When MgLa2SiO6 in R-3 is calculated with r2SCAN+D3(BJ), the electron effective mass is 0.83 m₀.
When SrIn2O4 in Pnma (-1.6% biaxial strain in the (001) plane) is calculated with DFT-PBEsol (remark: without LO-TO splitting), the ω_max(Γ) is 586 cm^-1.
We ran DFT-r2SCAN on orthorhombic Sc-Zr-Mg compound Sc2ZrMg in Pmm2 and found that its electrical resistivity at 300 K is 114.3 μΩ cm.
We ran DFT-PBEsol on tetragonal La-Y-Ag-Cu compound LaYAgCu in P4mm and found that its cell volume per atom is 23.0 Å3/atom.
When cubic Sr-Pt-Pd compound Sr2PtPd in Fm-3m (using the Ca2PtPd cell parameters) is calculated with DFT-PBEsol, the DOS within ~0.2 eV of EF is 0.162 states/eV per atom.
When monoclinic In3GaSe2S2 in Cm (at a pressure of 3 GPa) is calculated with HSE06+D3(BJ), the calculated band-gap energy is 1.39 eV.
When orthorhombic Cd2SrS3 (cadmium strontium sulfide) in Immm is calculated with DFT-HSE06 (remark: without LO-TO splitting), the ω_max(Γ) is 273 cm^-1.
When VSi2 in Fddd (-1.5% biaxial strain in the (100) plane, other dimensions held) is calculated with DFT-r2SCAN, the wavenumber of the lowest-lying optical phonon at the Brillouin zone centre (negative if imaginary) is 210.8 cm^-1.
When Mg4SnSiO8 in F-43m is calculated with optB86b-vdW, the E_form is -2.72 eV atom⁻¹.
We ran DFT-r2SCAN on B7NP6 in I-4m2 and found that its electron effective mass is 0.34 m₀.
When trigonal GaAl2P3 (gallium aluminum phosphide) in P3m1 (at a pressure of 2 GPa) is calculated with DFT-PBEsol (remark: without LO-TO splitting), the ω_max(Γ) is 453 cm^-1.
When BeScAlSe4 in I-4 is calculated with BEEF-vdW, the orientationally averaged effective hole mass (harmonic average) is 3.267 m₀, the Voigt–Reuss–Hill shear modulus is 16.38 GPa, the isotropic Young's modulus in the Voigt–Reuss–Hill (VRH) scheme is 43.07 GPa, the single-crystal elastic constant C11 is 55.40 GPa and the single-crystal elastic constant C12 is 28.95 GPa.
We ran MS1 on tetragonal CaMgSi2Al in I-4m2 (using the CaMgGa2Al cell parameters) and found that its DOS within ~0.2 eV of EF is 0.353 states/eV per atom.
When tetragonal ordered CaS0.75Se0.25 in P4/mmm (at a pressure of 0.5 GPa) is calculated with HISS, the cell volume per atom is 23.7 Å3/atom.
We ran vdW-DF3-opt1 on tetragonal In3Ga2Al2Sb7 (indium gallium aluminum antimonide) in I-4m2 and found that its cell volume per atom is 31.4 Å3/atom.
When trigonal GaAl2BN4 in P3m1 is calculated with TPSS, the orientationally averaged effective hole mass (harmonic average) is 0.734 m₀.
We ran DFT-PBEsol on orthorhombic Mg4ZnS2Se3 in Imm2 (-0.75% (001) biaxial strain) and found that its ε(0) is 7.6.
When tetragonal Hf-Mo-In compound Hf2MoIn in P4/mmm (at a pressure of 6 GPa) is calculated with DFT-PBEsol, the wavenumber of the lowest-lying optical phonon at the Brillouin zone centre (negative if imaginary) is 100.0 cm^-1.
We ran DFT-r2SCAN on tetragonal ScInAl2N4 (scandium indium aluminum nitride) in P-4m2 (+1.6% (001) biaxial strain) and found that its εzz (z normal to the (001) plane) is -2.090 %.
We ran DFT-PBEsol on orthorhombic CsLiCu2Br4 (cesium lithium copper bromide) in I222 and found that its electron effective mass is 0.55 m₀.
When MgAgAs-type ErPtSb is calculated with DFT-PBEsol, the DOS within ~0.2 eV of EF is 2.687 states/eV per atom, the average band velocity magnitude at EF is 0.696 10⁵ m/s, the spin polarisation near the Fermi level is -91.00 % and the maximum local spin moment is 2.638 μB.
We ran DFT (LDA) on CuAu-ordered copper indium selenide and found that its relative total energy (I-42d phase taken as zero) is 2.87 meV per atom.
When trigonal AsSeCl in P3m1 (at a pressure of 2 GPa) is calculated with HSE06+D3, the relative volume change is -7.074 %.
We ran HSE06+D3(BJ) on monoclinic BiSb3Te6 in Cm and found that its calculated band-gap energy is 0.47 eV. Experiment gives BiSb3Te6 (alloy, R-3m) a band gap of 0.17 eV (FTIR absorption edge).